HfBe2 (space group No. 191), neutral N in an interstitial position, 36-atom host supercell, Hf-rich regime by DFT-PBEsol → defect formation energy -2.4 eV
Ga3PtLa (space group No. 107), (100) surface plane, 10.8 Å thin film by HISS → work function 4.1 eV
UOS (space group No. 129), (100) surface plane, 5.6 Å thin film by DFT-r2SCAN (remark: doubtful: the cell isn't fully relaxed) → ionization potential 4.4 eV
Cs3BP2 (space group No. 15) by DFT-r2SCAN → lattice constant a 9.872 Å, lattice constant b 9.734 Å, lattice constant c 9.923 Å [lab value: a = 9.834, b = 9.674, c = 9.859 Å (on the paper's own axes)]